DFT results

Fe3Co in Cmmm, (010) surface, 8.1 Å film
functional: DFT (PBE)
magnetic moment: 2.4 μB/atom

Ga4TeSe2S in P3m1
functional: PBE+D3(BJ)
lattice constant a: 3.818 Å
lattice constant c: 31.73 Å

CdCl<sub>2</sub>, Br<sub>Cl</sub> in a sheet, 1 out of 24
functional: hybrid DFT (HSE06)
electron affinity: 3.7 eV

WO<sub>2</sub> in P6<sub>3</sub>/mmc, sheet, number of layers: 2
functional: PBE0@PBE
electron affinity: 4.3 eV

Pb<sub>4</sub>S<sub>2</sub>SeTe in C2/m
functional: DFT (PBEsol)
volume: 28 Å³/atom

Cu<sub>3</sub>Sb, (100) film, ~9 Å thick, outermost Cu replaced by Li
functional: DFT (LDA)
theoretical band gap: 0.0 eV

Ta2W in P4/mmm, (110) surface, 9.2 Å film
functional: r2SCAN+rVV10
remark: doubtful
density of states within about 0.2 eV of the Fermi level: 0.894 states/eV per atom

IrPtO<sub>4</sub> in P-42<sub>1</sub>m, P<sub>O</sub> (next to 1 Ir and 2 Pt), 1 out of 16
functional: DFT (PBE)
substitution energy: 1.7 eV

W2GeSi3 in Amm2
functional: DFT (PBE)
remark: doubtful
density of states within about 0.2 eV of the Fermi level: 0.109 states/eV per atom

WMoSe3Te in Pmc21, sheet, 1 layer
functional: optB88-vdW
cleavage energy: 0.4 J/m2

HfZrSe4 in C2/m, sheet, 2 layers
functional: r2SCAN+rVV10
remark: doubtful
electron effective mass: 0.39 m_e

Cu<sub>2</sub>HfP<sub>2</sub> in P-3m1, (10-11) surface, 8.6 Å thick film
functional: RPBE
remark: doubtful: it includes the strain energy of another functional's geometry
surface energy: 1.5 J/m2

BeZrB in P-6m2, (11-20) surface, 6.8 Å thick film
functional: DFT (r2SCAN)
mean distance to the nearest neighbour: 2.075 Å
distance between the film's outermost nuclei: 5.081 Å
shortest distance between two atoms: 1.859 Å

PbHfO<sub>3</sub> in Amm2
functional: DFT (r2SCAN)
volume: 14 Å³/atom
measured: PbHfO3 (Pbam): volume = 13.97 Å³/atom (diffraction)

BaPbTiSnO<sub>6</sub> in Imm2
functional: revTPSS
remark: doubtful: it includes the strain energy of another functional's geometry
formation energy: -2.2 eV/atom

rutile SnO2 in P42/mnm, (100) surface, 7.2 Å film
functional: hybrid DFT (HSE06)
electron affinity: 6.0 eV
measured: SnO2 (P42/mnm): electron affinity = 4.8 eV

RuZnB4 in Pmm2, (110) surface, 9.8 Å film
functional: optB86b-vdW
density of states within about 0.2 eV of the Fermi level: 0.253 states/eV per atom

TaNbCN in P3m1, (11-20) surface, 6.0 Å thick film
functional: DFT (PBE)
work function: 4.2 eV

GaAl<sub>3</sub>B<sub>2</sub>P<sub>6</sub> in Cm
functional: HSE03
theoretical band gap: 1.2 eV

InAs, (110) surface, 10.9 Å thick film
functional: DFT (r2SCAN)
electron affinity: 4.3 eV
measured: electron affinity = 4.9 eV (single crystal, (110) face, photoelectric threshold minus gap)

InGa<sub>3</sub>Se<sub>4</sub> in Cm, sheet, 1 monolayer
functional: PBE+D3(BJ)
remark: doubtful
ionization potential: 5.8 eV

ilmenite-type NaNbO3 in R-3
functional: DFT (PBE)
volume: 13 Å³/atom
measured: volume = 12.83 Å³/atom (diffraction)

TiNbSi<sub>4</sub> in F222
functional: revPBE
theoretical band gap: 0.0 eV

L12 PtNi3 in Pm-3m, (111) surface, 6.3 Å film
functional: PET-OMat-S (machine-learned potential)
surface energy: 1.9 J/m2

CoCuAl<sub>2</sub> in Cmmm, Au<sub>Cu</sub> (next to 6 Al and 4 Co), 1 out of 9
functional: DFT (LDA)
lattice constant a: 4.950 Å
lattice constant b: 8.451 Å
lattice constant c: 7.960 Å
mean distance from the doped site to its 10 nearest neighbours: 2.512 Å
change in volume per atom: 1.679 %

PdSi in Pmmn
functional: PET-OMAD-S (machine-learned potential)
formation energy: -0.6 eV/atom
measured: PdSi (Pnma): formation enthalpy = -54 kJ/mol

LiNa<sub>2</sub>CuSe<sub>2</sub> in P-6m2, Cl<sub>Se</sub> (next to 3 Li), 12.5% Cl doping
functional: hybrid DFT (HSE06)
remark: doubtful
net spin moment of the cell: 0.499 μB
largest spin moment on one atom: 0.019 μB

InGaSb<sub>2</sub> in P3m1
functional: TPSS
theoretical band gap: 0.0 eV
measured: Ga0.5In0.5Sb (alloy, F-43m): band gap = 0.34 eV

SiC in C2/m, (100) surface, 10.0 Å thick film
functional: r2SCAN+D3(BJ)
ionization potential: 4.3 eV
measured: SiC (phase not stated): ionisation energy = 6.46 eV (p-type; sum of electron affinity and band gap)

Hg<sub>2</sub>ZnS<sub>2</sub>Se in P3m1, (11-20) surface, 8.3 Å thick film
functional: Stillinger-Weber (force field)
surface energy: 0.7 J/m2

MgZnO2 in P3m1, Ga substituting for Zn (site 3 of 3), 11.1% Ga
functional: DFT (PBEsol)
lattice constant a: 3.275 Å
lattice constant c: 15.45 Å
mean distance from the doped site to its 4 nearest neighbours: 1.894 Å
change in volume per atom: 0.777 %

Na<sub>3</sub>Cl<sub>2</sub>Br in P-6m2, (11-20) surface, 4.0 Å thick film
functional: PBE+D3(BJ)
ionization potential: 7.0 eV